As measured, unstrained Si3N4 (P31c) has a volume of 10.49 Å³/atom (diffraction). MACE-MPA-0 (machine-learned potential) gives α-Si3N4 in P31c (-0.5% biaxial strain in the (11-20) plane) an average volume per atom of 11 Å3/atom.